Simulation summary

Formula & Symmetry & Case & Functional & Remark & Computed smallest direct gap [eV] & lab value \\
\hline
InAl2P3 & P3m1 & +1% uniaxial strain along [1-100] & HSE06@PBE & - & 2.489 & - \\
O4SiSn & Cmmm & - & DFT (PBEsol) & - & 2.071 & - \\
BiSeBr & Pnma & +0.8% uniaxial strain along [100] & HSE06@PBE & - & 2.305 & BiSeBr (Pnma): smallest direct gap = 1.54 eV (film, room-temperature photoluminescence peak) \\
rocksalt NY & - & - & DFT-LDA & doubtful: the gap is so narrow that the bands may be crossed or inverted & 0.496 & smallest direct gap = 1.45 eV (powder, optical absorption edge) \\
zircon-type O4PSc & - & under uniaxial strain of -0.75% in the [110] direction & DFT (PBE) & - & 4.955 & - \\
MgCdF4 & Cmmm & +3% biaxial strain in the (010) plane & GW (G0W0@PBE) & - & 7.577 & - \\
HfO4Zr & Cmmm & +1.5% equibiaxial strain in (001) & DFT-LDA & - & 3.456 & - \\
In3O6Sc & R3 & +1.6% biaxial (0001) strain at constant perpendicular cell length & DFT (PBEsol) & - & 1.879 & - \\
In2Al2S5O & C2 & -2% uniaxial strain along [100] & HSE06@PBE & - & 1.710 & - \\
TiGeO4 & Cmmm & +1.6% biaxial strain in the (001) plane & DFT (PBE) & - & 1.232 & - \\
Al2LaLu5O12 & Cm & - & DFT (PBEsol) & - & 4.015 & - \\
Br2Ti & - & 2D sheet & DFT-LDA & - & 0.365 & - \\
Al2BaHfO6 & P4/mmm & - & HSE06@PBE & - & 4.371 & - \\
hexagonal Na3Sb & P6_3/mmc & +1.6% biaxial (0001) strain at constant perpendicular cell length & HSE06@PBE & - & 0.961 & Na3Sb (hexagonal, P63/mmc): band gap = 1.1 eV (n-type photocathode) \\
Al4TeSe2S & P3m1 & - & HSE06 hybrid DFT & - & 2.171 & - \\
CdO3Sn & C2/m & -2.4% equibiaxial strain in (100) & PBE0@PBE & - & 2.895 & unstrained CdO3Sn (Pnma): band gap = 3.0 eV (powder) \\
W2Mo2SSe7 & Pm & - & r2SCAN+D3(BJ) & - & 1.372 & - \\
F5Li2OSb & P3_1 & -1.6% equibiaxial strain in (0001) & PW91 & - & 2.378 & - \\
Bi2CdS4 & - & 2D sheet & DFT-LDA & - & 1.476 & - \\
BiNaO2 & C2/c & - & r2SCAN meta-GGA & - & 1.535 & - \\
LaMg2O6Ta & R-3 & +2% biaxial (0001) strain at constant perpendicular cell length & DFT (PBEsol) & - & 4.049 & - \\
O6Pb2SnTi & P4/mmm & - & HSE06 hybrid DFT & - & 3.056 & - \\
Ge3Si7 & Cm & -2% equibiaxial strain in (100) & GFN1-xTB (tight binding) & - & 0.768 & - \\
cubic BiF3 & - & - & GW (G0W0@PBE) & - & 5.878 & - \\
ZnCdGa4O8 & F-43m & at 10 GPa & mBJ & - & 4.320 & - \\
ferroelectric LiNbO3 & R3c & +1.5% biaxial strain in the (0001) plane & RPBE & - & 3.443 & unstrained LiNbO3 (R3c): smallest direct gap = 4.0 eV (single crystal, 298 K, direct transition) \\
cubic F3Sc & - & - & r2SCAN meta-GGA & - & 7.484 & - \\
CdZnS2 & P3m1 & -3% biaxial strain in the (0001) plane & r2SCAN meta-GGA & - & 1.668 & - \\
zincblende CSi & - & - & rev-vdW-DF2 & - & 4.567 & smallest direct gap = 6.0 eV (cubic, 300 K) \\
wurtzite BN & - & under uniaxial strain of +1% in the [0001] direction & DFT (PBEsol) & - & 8.146 & BN (hexagonal (layered), P63/mmc): smallest direct gap = 6.42 eV (film, 300 K, photocurrent excitation spectroscopy) \\
HfSiC2 & P3m1 & - & GW (G0W0@PBE) & - & 1.169 & - \\
trigonal Ge2Sb2Te5 & - & - & DFT (PBEsol) & - & 0.325 & optical gap = 0.5 eV (hexagonal) \\